First-principles data

ScFeB₂ in #62 by DFT-r2SCAN => max. atomic moment 1.30 μB, μ_0M_s 0.30 T, magnitude of the spin polarisation of the Fermi-level density of states 37 %, magnetic energy difference ΔE = E_other − EFM (lowest-energy other order) 20 meV per magnetic atom
CaY₆Mn₅O₁₈ in #1 by r2SCAN+U => max. atomic moment 3.38 μB, μ_0M_s 0.64 T, magnetic energy difference ΔE = E_other − EFM (lowest-energy other order) 5 meV per magnetic atom
Mn2(SeO3)3(SeO4) in P-3 by r2SCAN+U+rVV10 => max. atomic moment 2.69 μB, μ_0M_s 0.00 T, magnetic energy difference ΔE = E_other − EFM (lowest-energy other order) -5 meV per magnetic atom
MgCdFe₁₅Ge₇O₃₂ in #160 by r2SCAN+U (remark: the magnetic order is undecided) => max. atomic moment 3.60 μB, μ_0M_s 0.00 T, magnetic energy difference ΔE = E_other − EFM (lowest-energy other order) -10 meV per magnetic atom
TlRh₃O₆ in #65 by DFT-r2SCAN (remark: the magnetic order is undecided) => max. atomic moment 0.59 μB, μ_0M_s 0.00 T, magnitude of the spin polarisation of the Fermi-level density of states 0.00 %, magnetic energy difference ΔE = E_other − EFM (lowest-energy other order) -1 meV per magnetic atom
Ti₂W₃N₆ in #182 by DFT-r2SCAN => max. atomic moment 0.57 μB, μ_0M_s 0.00 T, magnitude of the spin polarisation of the Fermi-level density of states 0.00 %, magnetic energy difference ΔE = E_other − EFM (lowest-energy other order) -9 meV per magnetic atom
LaNd2O4 in R-3m by DFT-r2SCAN (remark: 4f moments left out; the magnetic order is undecided) => max. atomic moment 0.11 μB, μ_0M_s 0.04 T, magnitude of the spin polarisation of the Fermi-level density of states 3 %
LiCrSi2O6 in P21/c by r2SCAN+U => max. atomic moment 2.39 μB, μ_0M_s 0.00 T, magnetic energy difference ΔE = E_other − EFM (lowest-energy other order) -1 meV per magnetic atom; vs experiment: ordered moment = 2.06 μB (for Cr, by neutron diffraction)
GdBi6InGe4Te15 in P3 by r2SCAN+rVV10 (remark: the magnetic order is undecided) => max. atomic moment 7.05 μB, μ_0M_s 0.09 T, magnetic energy difference ΔE = E_other − EFM (lowest-energy other order) 0.0 meV per magnetic atom
CoNi2 in R-3m by DFT-r2SCAN => max. atomic moment 2.01 μB, μ_0M_s 1.22 T, magnitude of the spin polarisation of the Fermi-level density of states 70 %, magnetic energy difference ΔE = E_other − EFM (lowest-energy other order) 31 meV per magnetic atom
GdAg₂₄AlRh₆F₄₈ in #1 by DFT-r2SCAN (remark: the magnetic order is undecided) => max. atomic moment 6.83 μB, μ_0M_s 0.07 T, magnetic energy difference ΔE = E_other − EFM (lowest-energy other order) 0.0 meV per magnetic atom
NbPtAl in Imma by DFT-r2SCAN => max. atomic moment 0.48 μB, μ_0M_s 0.00 T, magnitude of the spin polarisation of the Fermi-level density of states 0.00 %, magnetic energy difference ΔE = E_other − EFM (lowest-energy other order) -11 meV per magnetic atom
K₂BiCu₄O₈ in #13 by DFT-r2SCAN (remark: the magnetic order is undecided) => max. atomic moment 0.34 μB, μ_0M_s 0.05 T, magnitude of the spin polarisation of the Fermi-level density of states 100 %, magnetic energy difference ΔE = E_other − EFM (lowest-energy other order) 0.0 meV per magnetic atom
Sc₄Mg₁₁Si in #11 by DFT-r2SCAN => max. atomic moment 0.37 μB, μ_0M_s 0.00 T, magnitude of the spin polarisation of the Fermi-level density of states 0.00 %, magnetic energy difference ΔE = E_other − EFM (lowest-energy other order) -41.2 meV per magnetic atom
Ce₃O in #182 by DFT-r2SCAN => max. atomic moment 0.90 μB, μ_0M_s 0.00 T, magnitude of the spin polarisation of the Fermi-level density of states 0.00 %, magnetic energy difference ΔE = E_other − EFM (lowest-energy other order) -13 meV per magnetic atom
Mo3O8 in P21/m by r2SCAN+U => max. atomic moment 1.08 μB, μ_0M_s 0.08 T